Calculated properties

| formula | space group | case | method | remark | result | experiment |
|---|---|---|---|---|---|---|
| ZrSnSe4 | Cmmm | at p = 3 GPa | rev-vdW-DF2 | - | calculated band gap 0.00 eV | - |
| Cu5AuSn2 | Amm2 | - | DFT (PBEsol) | - | formation energy -0.03 eV/atom | - |
| Hf2ZrTiO8 | I-4 | -2.4% (100) biaxial strain | DFT (PBEsol) | - | volume 10.5 Å³/atom | - |
| rhombohedral WS2 | - | -4.5% (0001) biaxial strain, out-of-plane dimension fixed | PBE+D3(BJ) | - | lowest optical phonon at the zone centre (negative if imaginary) 305.5 cm⁻¹ | - |
| GaAlP2 | P3m1 | - | PW91 | without LO-TO splitting | highest zone-center phonon 425 cm-1 | - |
| Li5AgO2S | P4/mmm | uniaxial strain ∥ [100]: -0.75% | DFT (PBEsol) | - | volume 12.8 Å³/atom | - |
| griceite (LiF) | - | uniaxial strain ∥ [001]: +1.6% | HSE06@PBE | - | calculated smallest direct gap 11.37 eV | unstrained LiF (Fm-3m): band gap 14.4 eV |
| Zn3S2Se | C222 | uniaxial strain ∥ [010]: +2.4% | HSE06@PBE | - | calculated band gap 1.85 eV | - |
| InGaO3 | R3c | +1.6% (0001) biaxial strain, out-of-plane dimension fixed | PBE0 | - | calculated smallest direct gap 3.888 eV | unstrained InGaO3 (β-Ga2O3 type, C2/m): band gap 3.3 eV (approximate) |
| Fe5B2Ge | I4/mcm | - | DFT (PBE) | - | volume 10.2 Å³/atom | - |
| RbNiSbO4 | R-3 | - | PBE+U | - | formation energy -1.70 eV/atom | - |
| Y2MoN2O2 | P-6m2 | at 2.5 GPa | DFT (PBE) | - | density of states within about 0.2 eV of the Fermi level 0.236 states/eV per atom; spin polarisation near the Fermi level -47.54 % | - |
| rock-salt MgS | Fm-3m | -1% biaxial strain in the (001) plane | B3LYP | - | calculated band gap 4.20 eV | - |
| 1T-NiTe2 | P-3m1 | - | DFT-LDA | - | density of states within about 0.2 eV of the Fermi level 0.512 states/eV per atom; mean Fermi velocity 6.484 10⁵ m/s | - |
| Si2CGe | Cm | - | GFN1-xTB (tight binding) | - | density of states within about 0.2 eV of the Fermi level 0.374 states/eV per atom | - |
| TiWO5 | I4mm | at 8 GPa | DFT (PBE) | - | volume 16.7 Å³/atom | - |
| SnPtS2Se2 | P2/m | - | MACE-MPA-0+D3(BJ) (machine-learned potential) | - | shear modulus (Hill average) 25.84 GPa; Young's modulus (Hill average) 66.88 GPa | - |
| GeSc2SeTe3 | Imm2 | uniaxial [001] strain of +3%, laterally clamped | DFT (PBEsol) | doubtful: the gap is so narrow that the bands may be crossed or inverted | calculated band gap 0.03 eV | - |
| PdNi2 | Immm | uniaxial strain ∥ [001]: -0.75% | AM05 | - | density of states within about 0.2 eV of the Fermi level 1.740 states/eV per atom; mean Fermi velocity 2.309 10⁵ m/s; spin polarisation near the Fermi level -82.07 %; largest spin moment on one atom 0.746 μB | - |
| InGa2N3 | Cm | - | GFN1-xTB (tight binding) | - | volume 14.2 Å³/atom | - |
| PbSnAs2 | R3m | - | PET-OMat-S (machine-learned potential) | doubtful: it includes the strain energy of another functional's geometry | formation energy 0.02 eV/atom | - |
| MnTe | Fm-3m | spins alternating (001) planes | PW91 | - | density of states within about 0.4 eV of the Fermi level 0.680 states/eV per atom; largest spin moment on one atom 3.955 μB | MnTe (NiAs type, P63/mmc): ordered moment 5 μB (for Mn) |
| CsCdCl3 | Pm-3m | in the CsCdBr3 lattice | DFT (PBEsol) | - | calculated band gap 1.35 eV | unstrained CsCdCl3 (P63/mmc): optical gap 4.75 eV (optical absorption) |
| Sc3BSn | Pm-3m | - | DFT-LDA | - | longitudinal speed of sound in a polycrystal 6.478 km/s; transverse speed of sound in a polycrystal 4.055 km/s; elastic Debye temperature 499.7 K | - |